Simulation summary

formula & space group & system & measured & functional & result \\
\hline
ScSbTe & Pnma & - & - & vdW-DF-cx & ΔH_f -0.92 eV per atom \\
Ti2ScN3 & Immm & - & - & DFT-r2SCAN & shear modulus G 190.2 GPa; Young's modulus 461 GPa \\
MgGeAs2 & I-42d & - & - & r2SCAN+rVV10 & magnetization M 0.00 μ_B/atom \\
CuNa2O2 & Cmc21 & - & - & DFT-r2SCAN & magnetization M 0.00 μ_B/atom \\
Pt4Ni & I4/m & - & - & DFT-r2SCAN & ΔH_f -0.05 eV per atom \\
brucite-type FeO2H2 & - & - & ordered moment = 3.5 μB (for Fe, 10 K, neutron powder diffraction) & r2SCAN+U+rVV10 & largest atomic magnetic moment 3.52 Bohr magnetons; spontaneous magnetization 0.00 T; E(lowest non-FM order) − E(FM) -0.9 meV per magnetic atom \\
InMg2SbO6 & R3 & - & - & DFT-r2SCAN & shear modulus G 88 GPa; Young's modulus 224 GPa \\
Sr2GdRuO6 & P21/c & - & - & DFT-HSE06 & theoretical minimum direct band gap 2.51 eV \\
Ni2CoTa & Pmmn & - & - & DFT-r2SCAN & cell volume per atom 12.1 Å³ per atom \\
SrCaSi & Pnma & - & - & DFT-HSE06 & theoretical minimum direct band gap 0.84 eV \\
2Ha-TaSe2 & - & (0001) face & TaSe2 (P63/mmc): work function = 5.5 eV (film, 4 layers, in-situ ultraviolet photoemission) & r2SCAN+rVV10 & workfunction 5.59 eV \\
Mg2CaP2 & P-3m1 & - & - & AFQMC on the volume (with the RPA's size correction and r2SCAN+rVV10's curve) & AFQMC bulk modulus 59.5 GPa; AFQMC equilibrium volume 21.41 Å³ per atom \\